Calculations on Ni<sub>2</sub>BaP<sub>2</sub> (space group I4/mmm) (+3.6% biaxial strain parallel to (001)) with CHGNet 0.3.0 (machine-learned potential) yield a lowest zone-center optical phonon frequency (negative if imaginary) of 61.60 cm-1. With r²SCAN+SOC, we obtain for AuIn2 (space group Fm-3m) (-0.5% biaxial strain in the (110) plane) a DOS near E<sub>F</sub> (about ±0.2 eV) of 0.325 states/eV per atom, a ⟨v<sub>F</sub>⟩ of 11.51 10⁵ m/s, a strain energy E<sub>s</sub> of 0.025 meV atom⁻¹ and a mean in-plane stress σ<sub>∥</sub> (positive = tensile) of -0.258 GPa. Calculations on BeZnGe2As4 (space group I-4) (+1% uniaxial strain along [110]) with SevenNet-l3i5+D3(BJ) (machine-learned potential) yield a lowest zone-center optical phonon frequency (negative if imaginary) of 70.11 cm-1. Calculations on SnTi<sub>3</sub> (space group Pm-3m) (uniaxially strained by -0.5% along [111]) with DFT (PBEsol) yield a DOS near E<sub>F</sub> (about ±0.2 eV) of 1.455 states/eV per atom, a strain energy E<sub>s</sub> of 0.299 meV atom⁻¹ and a σ<sub>uniaxial</sub> (tensile > 0) of -1.120 GPa. Calculations on KNa2As (space group R3m) with SCAN (remark: doubtful: it includes the strain energy of another functional's geometry) yield a formation energy per atom of -0.45 eV atom⁻¹. Calculations on Pb<sub>4</sub>SnSeTe<sub>4</sub> (space group C2/m) (uniaxially strained by +2% along [001]) with DFT (PBEsol) (remark: doubtful: the gap is so narrow that the bands may be crossed or inverted) yield a calculated minimum vertical band gap of 0.359 eV. When Cd0.5Zn0.5S0.5Se0.5 (wurtzite, P63mc) is measured, the band gap is 2.43 eV (film, 300 K, optical transmission). Calculations on ZnCdSSe (space group P3m1) (-1.6% biaxial strain parallel to (0001)) with DFT-LDA yield a calculated minimum vertical band gap of 1.039 eV. With DFT (PBEsol), we obtain for Ga<sub>2</sub>ZnSc (space group R-3m) (remark: without LO-TO splitting) a highest-frequency Γ mode without LO–TO splitting of 239 cm-1. With r2SCAN meta-GGA, we obtain for IrZr (space group Cmcm) a D<sub>calc</sub> of 13.32 g/cm3, an average nearest-neighbor distance of 2.803 Å, a lattice parameter a of 7.254 Å, a lattice constant b of 8.690 Å, a lattice constant c of 4.485 Å and a mean first-shell distance at the Zr site of 2.917 Å. With MACE-MPA-0 (machine-learned potential), we obtain for V<sub>2</sub>CdTe<sub>4</sub> (space group C2/m) a bulk modulus B of 36 GPa. Calculations on PtNiBr<sub>6</sub> (space group R-3) with r²SCANh (remark: not the ground state) yield a magnetization M of 0.25 μB/atom. With r2SCAN meta-GGA, we obtain for SnCdPb<sub>2</sub>Te<sub>4</sub> (space group R3m) (uniaxially strained by +2% along [0001]) a cell volume per atom of 32.8 A^3/atom. Calculations on TaScP<sub>2</sub> (space group P4/mmm) with DFT (PBEsol) yield a C13 of 36.30 GPa, a C33 of 393.7 GPa, a C44 of 53.66 GPa, an orientationally averaged unscreened plasma frequency of 6.377 eV, an intraband plasma energy for polarisation parallel to the basal plane of 6.226 eV and a Drude plasma energy ħω_p along the c axis of 6.667 eV. Calculations on Pd2PtAl3 (space group P4/mmm) with optB88-vdW yield a cell volume per atom of 14.6 A^3/atom. Experimentally, AuRbO2 (Cmcm) has a volume of 20.89 Å³/atom (diffraction). Calculations on AuRbO<sub>2</sub> (space group Cmcm) with MACE-MPA-0 (machine-learned potential) yield a cell volume per atom of 23.3 A^3/atom. With DFT (PBEsol), we obtain for Al<sub>5</sub>P<sub>3</sub>As<sub>2</sub> (space group Imm2) a bulk modulus B of 81 GPa. Calculations on Ag2HgSiSe4 (space group I-42m) with SG4 (remark: without LO-TO splitting) yield a highest-frequency Γ mode without LO–TO splitting of 401 cm-1. With r²SCAN+rVV10, we obtain for RuNi2Cu (space group P-6m2) (+0.5% biaxial strain in the (11-20) plane) a cell volume per atom of 11.6 A^3/atom. With HSE06 hybrid DFT, we obtain for CuYTe<sub>2</sub> (space group P3m1) a D<sub>calc</sub> of 5.931 g/cm3, an average nearest-neighbor distance of 2.723 Å, a lattice parameter a of 4.357 Å, a lattice constant c of 6.941 Å and a mean first-shell distance at the Te site of 2.625 Å. With r2SCAN meta-GGA, we obtain for AlInN<sub>2</sub> (space group R3m) (+3% biaxial strain parallel to (10-10)) a lattice parameter a of 3.275 Å, a lattice constant c of 16.92 Å, a D<sub>calc</sub> of 5.255 g/cm3, an average nearest-neighbor distance of 1.970 Å, a distance from indium to the closest atom in its first coordination shell of 2.126 Å and a longest In–neighbour distance in the first coordination sphere of 2.234 Å. Calculations on Al<sub>4</sub>In<sub>2</sub>P<sub>3</sub>As<sub>3</sub> (space group P3m1) with r2SCAN meta-GGA yield a directionally averaged hole effective mass (harmonic mean) of 0.274 mₑ. Calculations on CuAu<sub>2</sub>FrTe<sub>2</sub> (space group C2/m) with DFT (PBEsol) (remark: doubtful: two programs disagree under PBEsol) yield a mean clamped-ion dielectric constant of 9.444 and a long-wavelength refractive index n<sub>∞</sub> averaged over polarisation directions of 3.073. With DFT (PBEsol), we obtain for AsN2Ti3 (space group P63/mmc) (on the lattice of Ti3AuN2) (remark: doubtful: the average over energy may be far from the value at the Fermi level itself, and can even change the other way) a DOS near E<sub>F</sub> (about ±0.4 eV) of 0.618 states/eV per atom. With HSE06 hybrid DFT, we obtain for Ga<sub>2</sub>AlLa (space group P-3m1) a formation energy per atom of -0.55 eV atom⁻¹.